First-principles data

Formula, Symmetry, System, Theory, Remark, Calculated band gap E_g [eV], expt.
ordered SnSe₀.₅S₀.₅, P2₁/m, -, HSE06 with spin-orbit coupling, -, 0.81, -
double perovskite Ba₂ScSbO₆, -, -, r2SCAN+U, -, 4.19, "band gap = 4.2 eV (powder, diffuse reflectance)"
TlLaTe2, R-3m, -, r2SCAN+rVV10, -, 1.20, -
α-MoO₃, -, -, r2SCAN+D4, -, 2.34, "band gap = 2.8 eV (powder, diffuse reflectance)"
RuSb₁₂O₂₀, I23, -, DFT-HSE06, -, 2.23, -
Ba₂Sn₃O₈, C2/m, -, r2SCANh, -, 3.73, -
Pr₂(CN₂)₃, C2/m, -, DD-r2SCANH, 4f levels left out, 4.38, -
ordered GaSb₀.₇₅P₀.₂₅, P4̄3m, start: r²SCAN, GW (G0W0@r2SCAN), -, 0.63, -